{"formula": "rutile TiO2", "sg": "P42/mnm", "xc": "RPA@r2SCAN", "relative total energy (Pbcn phase taken as zero) [meV per atom]": 12.51}
{"formula": "Ag1 Pb2 Pd1 Pt4", "sg": "I4/mmm", "xc": "DFT-HSE06", "mean atomic volume [A^3/atom]": 17.2}
{"formula": "Au4 Ba3 La1", "sg": "P4/mmm", "xc": "HSE12s", "calculated electronic band gap [eV]": 0.00}
{"formula": "Cd6S5Se", "sg": "R3m", "xc": "DFT-HSE06", "calculated electronic band gap [eV]": 1.74}
{"formula": "Cl6 Cs2 Hg1 Pb1", "sg": "Fm-3m", "case": "-3.6% uniaxial strain along [111], other dimensions held", "xc": "TASK", "harmonic average of the effective mass of holes over crystal directions [m0]": 0.474}
{"formula": "Cl3 Cs1 Na2", "sg": "P-3m1", "xc": "PET-OMAD-S (machine-learned potential)", "incompressibility [GPa]": 21}
{"formula": "Be2 Mg3 Se2 Te3", "sg": "R3m", "case": "-2% biaxial strain in the (0001) plane", "xc": "DFT-HSE06", "lattice strain perpendicular to the (0001) planes [%]": 1.124}
{"formula": "C10H4F2O2Se", "sg": "Pnma", "xc": "HSE06+D3", "average electron effective mass [m0]": 2.56}
{"formula": "Ce1 Pt1", "sg": "Cmcm", "case": "+3.6% uniaxial strain along [100]", "xc": "DFT-PBEsol", "maximum first-shell bond length around platinum [Å]": 3.195, "mean lateral strain ε_lat [%]": -1.331}
{"formula": "Al1 B2 O6 Sr1", "sg": "R-3", "case": "on the lattice of SrInB2O6", "xc": "DFT-r2SCAN", "calculated electronic band gap [eV]": 0.00}
{"formula": "Nb3 Rh1", "sg": "Pm-3n", "xc": "HSEsol", "density of states N(E) averaged over approximately EF ± 0.2 eV [states/eV per atom]": 0.346}
{"formula": "Al1 Ni2 V1", "sg": "P4/mmm", "case": "+2% biaxial strain in the (001) plane", "experimental value": "unstrained Al1 Ni2 V1 (Heusler, Fm-3m): band gap 0 eV (a metal, no gap)", "xc": "vdW-DF-cx", "calculated electronic band gap [eV]": 0.00}
{"formula": "Cl3 Pb1 Rb1", "sg": "R-3", "case": "+0.8% biaxial strain in the (11-20) plane", "xc": "DFT-HSE06", "calculated min. direct gap [eV]": 4.758, "energy relative to the unstrained structure [meV per atom]": 0.139, "mean in-plane normal stress in the tension-positive convention [GPa]": 0.102}
{"formula": "WVSTe3", "sg": "P3m1", "case": "on the lattice of WMoSTe3", "xc": "SCAN", "density of states N(E) averaged over approximately EF ± 0.4 eV [states/eV per atom]": 0.232, "spin polarization near EF [%]": 6.38, "maximum site-projected spin moment [Bohr magnetons]": 1.155}
{"formula": "AlNbRu2Co2", "sg": "Imm2", "xc": "PET-OMat-S (machine-learned potential)", "mean atomic volume [A^3/atom]": 13.8}
{"formula": "Pd2 Se3", "sg": "Cmcm", "xc": "DFT (LDA)", "remark": "doubtful: it includes the strain energy of another functional's geometry", "ΔEf [eV/atom]": -0.25}
{"formula": "AgInGa5", "sg": "P4/mmm", "case": "-1.2% biaxial strain in the (110) plane", "xc": "PET-OMat-S (machine-learned potential)", "remark": "doubtful: it relaxed to a cell whose proportions differ from the given one's by over 8%", "mean atomic volume [A^3/atom]": 20.9}
{"formula": "Hf1 O6 Sr2 Ti1", "sg": "P4mm", "xc": "MACE-MPA-0 (machine-learned potential)", "ΔEf [eV/atom]": -3.40}
{"formula": "Ba1 Pd2 Sb2", "sg": "I4/mmm", "case": "+3.6% uniaxial strain along [100], other dimensions held", "xc": "PET-MAD-S 1.6 (machine-learned potential)", "energy relative to the unstrained structure [meV per atom]": 11.27, "applied uniaxial stress (σ > 0 for tension) [GPa]": 3.947}
{"formula": "AsPTe3", "sg": "C2/m", "xc": "BEEF-vdW", "ΔEf [eV/atom]": 0.13}
{"formula": "Pt5 Sb1 Sc1", "sg": "P4/mmm", "xc": "DFT-HSE06", "elastic stiffness coefficient c33 [GPa]": 277.5, "elastic stiffness coefficient c44 [GPa]": 94.14, "isotropic Poisson ratio (VRH)": 0.319, "polycrystalline longitudinal elastic wave velocity vl [km/s]": 4.396, "shear sound speed (polycrystalline) [km/s]": 2.268, "Debye temperature from elastic wave velocities [K]": 293.1}
{"formula": "Ir1 O6 Sc3", "sg": "R-3", "case": "+1% biaxial strain in the (0001) plane", "xc": "DFT-r2SCAN", "remark": "doubtful", "average electron effective mass [m0]": 2.53}
{"formula": "Se1 Ti1", "sg": "P-6m2", "xc": "DFT-PBEsol", "Debye temperature from elastic wave velocities [K]": 487.7}
{"formula": "Al3 As7 Ga3 In1", "sg": "R3m", "case": "-2.25% biaxial strain in the (0001) plane", "xc": "PET-OMat-S+D3(BJ) (machine-learned potential)", "energy relative to the unstrained structure [meV per atom]": 11.38, "mean in-plane normal stress in the tension-positive convention [GPa]": -3.515}
{"formula": "monoclinic WO3", "sg": "P2_1/c", "case": "+1.5% shear strain between [010] and [001]", "experimental value": "unstrained WO3 (P21/c): electron mass 0.9 m_e (298 K, approximate value)", "xc": "r2SCAN+SOC", "average electron effective mass [m0]": 0.43}
{"formula": "MoCo4Pt", "sg": "F-43m", "xc": "DFT-PBEsol", "density of states N(E) averaged over approximately EF ± 0.2 eV [states/eV per atom]": 1.546, "spin polarization near EF [%]": -57.05, "arithmetic mean of the Voigt and Reuss shear moduli [GPa]": 128.3, "isotropic Young's modulus in the Voigt–Reuss–Hill (VRH) scheme [GPa]": 330.6, "elastic stiffness coefficient c11 [GPa]": 427.6, "elastic stiffness coefficient c12 [GPa]": 177.3}
{"formula": "KO", "sg": "Cmce", "experimental value": "volume 19.10 Å³/atom (diffraction)", "xc": "DFT (LDA)", "mean atomic volume [A^3/atom]": 17.3}
{"formula": "Ag1 Au1 Cl6", "sg": "P312", "xc": "SevenNet-0 (machine-learned potential)", "lowest zone-center optical phonon frequency (negative if imaginary) [cm⁻¹]": 25.85}
{"formula": "Ag3SF2", "sg": "Immm", "xc": "DFT-PBEsol", "density of states N(E) averaged over approximately EF ± 0.2 eV [states/eV per atom]": 0.282}
{"formula": "D022 VPd3", "xc": "MACE-MPA-0 (machine-learned potential)", "ΔEf [eV/atom]": -0.25}
{"formula": "As3 Be2 Bi1 Si2", "sg": "C2", "xc": "TPSS", "harmonic average of the effective mass of holes over crystal directions [m0]": 0.191, "median photon energy hν for optical transitions [eV]": 3.805}
{"formula": "Ti3NiS6", "sg": "R-3", "case": "+1.5% uniaxial strain along [1-100]", "xc": "PBEsol+DMFT", "largest persistent d-electron local moment in the paramagnet [Bohr magnetons]": 0.315, "maximum equal-time d-shell moment [Bohr magnetons]": 1.500, "mass enhancement m*/m": 1.464}